Calculated properties

At the GGA-PBEsol level, ZnSnSbAs [I212121] (1 + 1 superlattice) shows a density of states within about 0.4 eV of the Fermi level of 0.067 states/eV per atom. At the r²SCAN level, SnCsIClBr [Pmm2] (periodic 2/2 multilayer) shows an energy of formation of -1.40 eV/atom. According to GGA-PBE, Ga2Al2Ba [I4/mmm] (periodic 1/1 multilayer) has a density of states within about 0.4 eV of the Fermi level of 0.294 states/eV per atom. According to DFT-LDA, an ultrathin sheet of tungsten(IV) sulfide (WS2) (bilayer, 180° twist, S above a hollow site) has a binding energy of the two layers of 0.152 J/m². According to r²SCAN, SrO2 [I4/mmm] has a density of 4.755 g/cm³, a mean distance to the nearest neighbour of 1.857 Å, a lattice constant a of 3.538 Å, a lattice constant c of 6.674 Å and a mean distance from Sr to its 10 nearest neighbours of 2.607 Å. Experiment gives SrO2 (I4/mmm) a density of 4.78 g/cm³ and a = 3.568, c = 6.616 Å (tetragonal). According to GGA-PBE, NbTaK2O6 [Pmm2] (periodic 1/1 multilayer) has a mean distance from Ta to its 6 nearest neighbours of 2.027 Å. According to optB88-vdW, Sn2Pb2S2TeSe [Pc] (periodic 2/2 multilayer) (remark: doubtful) has a mean electron mass of 0.18 m_e. At the GGA-PBE level, Zn2SSe [P-4m2] shows a computed band gap of 1.47 eV. According to DFT-LDA, InGaAl4P2As4 [Pmm2] (2 + 2 superlattice) has a hole mass (harmonic mean over directions) of 0.191 m_e. At the r²SCAN level, Cu3Ga [P63/mmc] shows a computed band gap of 0.00 eV. At the PBE+D3(BJ) level, SnVSe2S2 [P2/m] (periodic 2/2 multilayer) shows a volume of 20.9 Å³/atom. According to WC, PdCoSbAs [Pmm2] has a density of states within about 0.4 eV of the Fermi level of 0.626 states/eV per atom. At the PET-OMAD-S+D3(BJ) (machine-learned potential) level, 1T-hafnium(IV) sulfide shows a volume of 20.3 Å³/atom. According to vdW-DF-C09, InAlAs2 [Pmc21] has a mean electron mass of 0.06 m_e. At the PET-OMat-S (machine-learned potential) level, NiNbZr2Si4 [Pm] shows a volume of 15.9 Å³/atom. At the PET-OMat-S (machine-learned potential) level, BiNa2SbS3Te [Cm] (periodic 1/1 multilayer) shows a highest zone-centre vibration of the computed cell of 222.4 cm⁻¹. According to SevenNet-0+D3(BJ) (machine-learned potential), Ga2InAlSbAs3 [P3m1] (periodic 3/3 multilayer) has a shear modulus (Hill average) of 18.38 GPa, a Young's modulus (Hill average) of 49.55 GPa, a Poisson's ratio (Hill average) of 0.348, a Vickers hardness (empirical estimate) of 2.775 GPa, a longitudinal speed of sound in a polycrystal of 3.931 km/s and a transverse speed of sound in a polycrystal of 1.898 km/s. According to PET-OMAD-S+D3(BJ) (machine-learned potential), WMoSe2S2 [P-6m2] (2 + 2 superlattice) has a shear modulus (Hill average) of 52.07 GPa, a Young's modulus (Hill average) of 128.1 GPa, an elastic constant C11 of 228.5 GPa, an elastic constant C12 of 57.37 GPa, an elastic constant C13 of 24.84 GPa and an elastic constant C33 of 103.3 GPa. At the PBE0 level, La4Sb2F4BrCl [Pmm2] (periodic 1/1 multilayer) shows a computed band gap of 1.30 eV. According to PET-OMat-S (machine-learned potential), CoFeSb2PS [Pm] (periodic 1/1 multilayer) has an energy of formation of -0.26 eV/atom. According to HSE03, Zn2STe [P3m1] has a computed band gap of 1.00 eV. Experimentally, ZnS0.5Te0.5 (alloy) has a band gap of 2.36 eV. At the DFT-LDA level, α-cristobalite gallium(III) phosphate shows a lattice constant a of 6.829 Å, a lattice constant b of 6.869 Å, a lattice constant c of 6.786 Å, a density of 3.437 g/cm³, a mean distance to the nearest neighbour of 1.581 Å and a mean distance from Ga to its 4 nearest neighbours of 1.811 Å. As measured, it has a = 6.988, b = 6.962, c = 6.877 Å (powder, diffraction, on the paper's own axes) and a density of 3.26 g/cm³ (orthorhombic (pseudotetragonal), metastable modification, X-ray density). At the MACE-MPA-0 (machine-learned potential) level, Co4Hf2SiGe [P4/mmm] (periodic 1/1 multilayer) shows a volume of 13.4 Å³/atom. At the RPBE level, TiHfCN [P3m1] (periodic 1/1 multilayer) (remark: doubtful: it includes the strain energy of another functional's geometry) shows an energy of formation of -1.00 eV/atom. At the SevenNet-l3i5 (machine-learned potential) level, Ti2CoRuPt2Cu2 [Pmmm] (1 + 1 superlattice) shows a volume of 13.8 Å³/atom. At the GGA-PBEsol level, InLi2As [P4/mmm] shows a density of states within about 0.4 eV of the Fermi level of 0.305 states/eV per atom. According to GGA-PBE, an ultrathin sheet of platinum(IV) selenide (PtSe2) (bilayer, one layer rotated by 180°, Se over deeper-lying Se) (remark: doubtful) has an electron affinity of 4.33 eV. According to GGA-PBE, Ni4PtPdCo2 [P2/m] (periodic 1/1 multilayer) has a density of states within about 0.4 eV of the Fermi level of 1.289 states/eV per atom, a spin polarisation near the Fermi level of -68.42 % and a largest spin moment on one atom of 1.890 μB. According to r²SCAN, ReWNb [Cmme] (periodic 2/2 multilayer) has a volume of 16.1 Å³/atom. At the r²SCAN level, NbZrTaN3 [P3m1] shows an energy of formation of -1.36 eV/atom. According to HSEsol, an ultrathin sheet of BiSbSe2Te (two monolayers stacked with a 180° twist, selenium above selenium) has a computed band gap of 1.12 eV. According to HSE06@PBE, sodium metaniobate (NaNbO3) [Amm2] has a computed band gap of 4.01 eV. Measurements on NaNbO3 (Pbcm) find a band gap of 3.4 eV (photoconductivity).